First-principles data

According to HSE06+D3(BJ), Hf2ZrNbS8 in Pm has a calculated E_gap of 0.00 eV.
According to BEEF-vdW, ordered Nb5Mo0.5W0.5Sn2 in I-42m has a calculated E_gap of 0.00 eV.
According to HISS, the (001) surface of Ag8Al in I4/mmm (8.1 Å film) has a calculated E_gap of 0.00 eV.
At the DFT-HSE06 level, a (110) film of NaBa2RuO6 (about 12 Å thick, with C for the outermost O) shows a calculated E_gap of 1.24 eV.
According to DFT-HSE06, RbGaSbH (11-20) in P3m1 (6.5 Å film) has a calculated E_gap of 1.66 eV.
At the SCAN level, CaRuC in P4/nmm shows a calculated E_gap of 0.00 eV.
According to HSEsol, Y4PdZn2Al in R-3m has a calculated E_gap of 0.00 eV.
According to DFT-PBEsol, La2Mn2CGe2 (010) in C2/m (8.2 Å film) has a calculated E_gap of 0.00 eV.
At the DFT-HSE06 level, Sn3As2S6 (10-11) in P-3 (4.4 Å film) shows a calculated E_gap of 1.14 eV.
According to HISS, CdHg2SSe2 (100) in Cmc2_1 (12.8 Å film) has a calculated E_gap of 1.86 eV.
At the r2SCAN+rVV10 level, ordered CSi0.5Ge2.5 in Pm shows a calculated E_gap of 0.00 eV.
At the DFT-r2SCAN level, Mn2CoAl2B2 (100) in Cmmm (7.1 Å film) shows a calculated E_gap of 0.00 eV.
According to DFT-HSE06, KPdH (100) in Cmcm (5.4 Å film) has a calculated E_gap of 1.77 eV.
At the vdW-DF-cx level, Na3N in Pm-3m shows a calculated E_gap of 0.00 eV.
At the DFT-PBEsol level, MgLaYAl (110) in F-43m (7.9 Å film) shows a calculated E_gap of 0.00 eV.
According to DFT-PBEsol, the (100) surface of RuIn3 in Pnma (3.6 Å film) has a calculated E_gap of 0.00 eV.
According to rev-vdW-DF2, LaRu in P63/mmc has a calculated E_gap of 0.00 eV.
At the DFT-HSE06 level, TiTa2Ge2 (100) in P4/mbm (6.7 Å film) shows a calculated E_gap of 0.00 eV.
According to DFT-PBEsol, Ti5Co3Al2 (110) in P4/mmm (4.0 Å film) has a calculated E_gap of 0.00 eV.
According to rev-vdW-DF2, ordered SnGeSe1.75S1.25 in P1 has a calculated E_gap of 0.90 eV.
At the TM level, Au4Zn in R-3m shows a calculated E_gap of 0.00 eV.
According to HISS, LaYAgCu (110) in P4mm (5.0 Å film) has a calculated E_gap of 0.00 eV.
At the DD-RSH-CAM level, CsRb2Au3SbAs in R3m shows a calculated E_gap of 1.97 eV.
According to DFT-r2SCAN, the (001) surface of B20 NiSi in P213 (11.2 Å film) has a calculated E_gap of 0.00 eV. In the lab, bulk NiSi (Pnma) shows a band gap of 0 eV (a metal, no gap).